Computed values

Formula; Symmetry; Case; Method; Volume [Å³/atom]; observed
Co2SiO4; Fd-3m; spins ferromagnetic; DFT (PBE); 10; Co2SiO4 (Pnma): volume = 10.56 Å³/atom (diffraction)